Task: estimate the r²SCAN result for CdSrNa2Sb2 (#26).
Answer: density 4.66 g/cm³ and cohesive energy 2.41 eV/atom

Q: What does r²SCAN give for NaMoSe2 (P-1)?
A: The volume is 20.1 Å³ per atom.

Task: estimate the r2SCAN+rVV10 result for AcOI (#129).
Answer: volume 27.8 Å³ per atom

Task: estimate the r2SCAN+rVV10 with independent particles and HSE06's gap, at long wavelengths result for Li2Sn3O7 (C2/m) (gap: HSE06, wavelength: 589, thickness: 500).
Answer: long-wave refractive index by independent particles 1.85 and long-wave birefringence by independent particles 0.116

Task: estimate the GGA-PBE result for Cr2PdO6 (#136).
Answer: net magnetic moment 0.00 μB per atom

Task: estimate the r²SCAN result for TaNaCs2S4 (#70).
Answer: calculated band gap 3.17 eV

In the lab, TeO3 (R-3c) shows a volume of 11.27 Å³/atom (diffraction).
Q: What does r2SCANh give for beta-TeO3?
A: The volume is 11.4 Å³ per atom.

Task: estimate the r²SCAN result for MnCsSbSe4 (#82).
Answer: largest atomic moment 4.30 μB, magnetisation 0.00 T and lead of parallel spins over the best other order -11 meV per magnetic atom